DFT results

| crystal | symmetry | case | theory | remark | result | expt. |
|---|---|---|---|---|---|---|
| MgCuSb₂ | P4/nmm, No. 129 | - | OFR2 | - | density of states within about 0.2 eV of the Fermi level 0.425 states/eV per atom | - |
| PtIn4 | Im-3m | - | HSEsol | doubtful | density of states within about 0.2 eV of the Fermi level 0.466 states/eV per atom; shear modulus (Hill average) 27.30 GPa; Young's modulus (Hill average) 72.99 GPa; Poisson's ratio (Hill average) 0.337; longitudinal speed of sound in a polycrystal 3.525 km/s; transverse speed of sound in a polycrystal 1.748 km/s | - |
| Fe₂Ir₂Pd₃ | R3m, No. 160 | - | DFT (PBEsol) | - | density 14.26 g/cm³; mean distance to the nearest neighbour 2.587 Å; lattice constant a 2.688 Å; lattice constant c 45.52 Å; mean distance from the Ir site to its 12 nearest neighbours 2.678 Å | - |
| K4HF3 | Pm-3m | - | G0W0+BSE | - | binding energy of the lowest direct exciton 1.770 eV; energy of the lowest bright exciton 6.522 eV; refractive index at 589 nm with excitons 1.493 | - |
| NaGaBi | C2/m, No. 12 | sheared by +3.6% between the [100] and [010] axes | HSE06 hybrid DFT | - | density of states within about 0.2 eV of the Fermi level 0.042 states/eV per atom | - |
| In₃Ga₃P₅As | P3m1, No. 156 | - | r2SCAN meta-GGA | - | volume 23.4 Å³ per atom | - |
| SrSnO3 | Imma | +3.6% uniaxial strain along [010], other dimensions held | GLLB-SC | doubtful | hole mass (harmonic mean over directions) 1.991 m_e | - |
| PbMgSeTe | Pmn2₁, No. 31 | - | LC-ωPBE | - | theoretical band gap 5.77 eV | - |
| Mn₄Ni₅ | I4/mmm, No. 139 | under biaxial strain of +3% in the (001) plane | HSE06 hybrid DFT | not the ground state | theoretical band gap 0.00 eV | - |
| C₈H₈Br₄ | P2₁/c, No. 14 | P = 2 GPa | rVV10 | doubtful | electron effective mass 2.04 electron masses | - |
| COS | R3m | at 1.5 GPa | optB88-vdW | without LO-TO splitting | highest zone-center phonon 1948 cm⁻¹ | COS (R3m): highest zone-centre phonon = 2004 cm⁻¹ (film, 65 K, infrared transmission at normal incidence) |
| Mo₄PtNi | Pm, No. 6 | lattice parameters set to Ru₄PtNi values | DFT (PBEsol) | - | density of states within about 0.4 eV of the Fermi level 0.796 states/eV per atom | - |
| C4H3ClN2 | P21/c | - | rVV10 | - | theoretical band gap 2.81 eV | - |
| CaAl₂S₄ | I422, No. 97 | +1.6% strain applied along the [100] axis | DFT (PBEsol) | - | electron effective mass 0.49 electron masses | - |
| Cs₂InCl₅ | P4/mmm, No. 123 | - | DFT (PBEsol) | without LO-TO splitting | highest zone-center phonon 271 cm⁻¹ | - |
| Ba₂SrPbTe₄ | P2/m, No. 10 | - | DFT-LDA | doubtful | electron effective mass 0.24 electron masses | - |
| Ba₃SiBr₂ | Immm, No. 71 | - | DFT (PBEsol) | - | formation energy -1.39 eV per atom | - |
| YAu₅Al₂ | I4/mmm, No. 139 | - | PET-OMat-S (machine-learned potential) | - | formation energy -0.51 eV per atom | - |
| Ba₂CuPd₃Zn₄ | C222, No. 21 | +2% strain along the [100] axis, no transverse cell relaxation | r2SCAN meta-GGA | - | density of states within about 0.2 eV of the Fermi level 0.414 states/eV per atom; energy relative to the unstrained cell 1.808 meV/atom; uniaxial stress, positive in tension 1.399 GPa | - |
| Au2Te2Se | C2/m | - | revTPSS | doubtful: it includes the strain energy of another functional's geometry | formation energy 0.07 eV per atom | - |
| ScV₂ | P6/mmm, No. 191 | under biaxial strain of +2% in the (0001) plane | CHGNet 0.3.0 (machine-learned potential) | - | volume 17.4 Å³ per atom | - |
| Nb3Pd | Pm-3n | - | HSE06 hybrid DFT | - | formation energy -0.21 eV per atom | - |
| In₂Ga₃As₂Sb₃ | R3m, No. 160 | under biaxial strain of +1.6% in the (0001) plane | r2SCAN meta-GGA | - | volume 29.5 Å³ per atom | - |
| Y3Pd2Al7 | R-3m | - | HSE06 hybrid DFT | doubtful: it includes the strain energy of another functional's geometry | formation energy -0.82 eV per atom | - |
| Ba3HfZr2As6 | C2/m | - | r2SCAN meta-GGA | - | density 6.295 g/cm³; mean distance to the nearest neighbour 2.892 Å; lattice constant a 7.092 Å; lattice constant b 12.29 Å; lattice constant c 7.768 Å; β of the conventional cell 107.7 ° | - |
| CaGe₂Te₃ | Immm, No. 71 | - | DFT (PBEsol) | - | hole mass (harmonic mean over directions) 0.093 m_e | - |
| GaAl₂P₃ | P3m1, No. 156 | +1.6% strain applied along the [0001] axis | r2SCAN meta-GGA | - | volume 20.6 Å³ per atom | - |
| Be₂Zn₃S₄Te | R3m, No. 160 | - | DFT (PBEsol) | - | hole mass (harmonic mean over directions) 0.358 m_e; median energy of the optical transitions 6.029 eV | - |
| Mn₄FePtNi₄ | P4mm, No. 99 | under biaxial strain of +0.8% in the (001) plane | DFT (PBEsol) | - | theoretical band gap 0.00 eV | - |
| La₂Sc₃GaN₆ | Pm, No. 6 | - | evGW@r2SCAN | - | theoretical smallest direct gap 0.816 eV | - |
| Ti3MoCo3Al | P-6m2 | - | r2SCAN meta-GGA | - | volume 13.7 Å³ per atom | - |
| TiNbW₂Al₁₂ | Pmmm, No. 47 | +1% strain applied along the [100] axis | DFT (PBEsol) | - | volume 15.2 Å³ per atom | - |